AuCaBaP (F4̄3m); SCAN; calculated smallest direct gap 1.110 eV
MgSb₄O₈ (P1̄); PBEsol+D3(BJ); calculated smallest direct gap 1.927 eV
AsNO (Cc); PBEsol; calculated smallest direct gap 3.042 eV
CuAl2Se3Br (Cm); LDA; calculated smallest direct gap 1.171 eV
SO₂ (P2₁), at 6 GPa; r2SCAN+D3(BJ); calculated smallest direct gap 2.591 eV
ZnCdMgO₃ (P3m1), -1% biaxial strain in the (0001) plane; HSE06; calculated smallest direct gap 1.846 eV
orthorhombic Bi₂S₃, +1.2% shear strain between [010] and [100]; LDA (remark: doubtful: the k-points may have missed a band edge, or a crossing of bands); calculated smallest direct gap 1.336 eV; vs observed: Bi2S3 (Pnma): smallest direct gap = 1.7 eV (electrodeposited film)
Al₃P₂As (P3m1), at 3 GPa; MGGAC; calculated smallest direct gap 3.295 eV
Os₃Ti₂P₂ (R3m); TASK; calculated smallest direct gap 0.631 eV
Pb₆S₂Se₃Te (C2/m); HISS+SOC (remark: doubtful: the gap is so narrow that the bands may be crossed or inverted); calculated smallest direct gap 0.097 eV
RbKCaH4 (I4mm), +3.6% shear strain between [001] and [100]; HSE06; calculated smallest direct gap 4.514 eV; energy relative to the unstrained cell 1.008 meV/atom; shear stress 0.436 GPa
HfCaN₂ (I4̄2d); AM05; calculated smallest direct gap 2.666 eV
Bi₂O₂Te (I4/mmm), +1.6% biaxial strain in the (001) plane; r2SCAN (remark: doubtful: the gap is so narrow that the bands may be crossed or inverted); calculated smallest direct gap 1.206 eV
In₄P₃Sb (Pmm2), on the lattice of In4As3Sb; HSE06; calculated smallest direct gap 0.188 eV
Ag₂AcBS₄ (I222), -3.6% uniaxial strain along [100], other dimensions held; TPSS; calculated smallest direct gap 0.632 eV
Cs₂PoBrCl₅ (I4mm), +3% biaxial strain in the (100) plane, other dimensions held; HSE06; calculated smallest direct gap 4.193 eV
Ga₄P₃As (P3m1); SCAN+rVV10; calculated smallest direct gap 1.315 eV
IrAuTe₂ (R3̄m); TPSSh; calculated smallest direct gap 1.755 eV
BiCd₂Ag₃O₆ (C2/m), -2% biaxial strain in the (010) plane; HSE06 (remark: doubtful); calculated smallest direct gap 0.944 eV
Nb2O5 (C2/m); AM05; calculated smallest direct gap 2.720 eV; vs observed: Nb2O5 (orthorhombic T-phase, Pbam): band gap = 3.42 eV (powder, UV-vis spectroscopy)
SnZn₃Te₄ (I4̄2m); HSE06; calculated smallest direct gap 1.724 eV
Sb₂AsS₂ (C2/m); HSE06+D3(BJ); calculated smallest direct gap 0.560 eV
ScYSbAsO₈ (I4̄m2); PBEsol; calculated smallest direct gap 2.794 eV
Al₄GaP₅ (I4̄), -1.6% biaxial strain in the (001) plane; LDA; calculated smallest direct gap 1.738 eV